crystal	space group	case	experimental value	functional	K_0 [GPa]
NaCuTe	Pnma	-	-	r2SCAN+rVV10	48
CaV2O6 (calcium metavanadate)	C2/m, no. 12	-	bulk modulus 49.1 GPa (powder, high-pressure synchrotron X-ray diffraction)	r2SCAN+rVV10	37
B4 Mo1 W3	Pmm2, no. 25	-	-	r2SCAN	351
BaB2O4 (barium borate)	C2/c, no. 15	-	BaB2O4 (phase not stated): bulk modulus 60.6 GPa	r2SCAN	65
C6 Cs2 Fe1 Hg1 N6	Fm-3m, no. 225	nonmagnetic calculation	-	r2SCAN+rVV10	56
Cu1 Ga1 Y1	Pnma, no. 62	-	-	r2SCAN	88
C2 Cr1 Mn2	Pnma, no. 62	nonmagnetic calculation	-	PBE	336
Al1 O4 Rb1 Ti1	P21/m, no. 11	-	-	r2SCAN+rVV10	94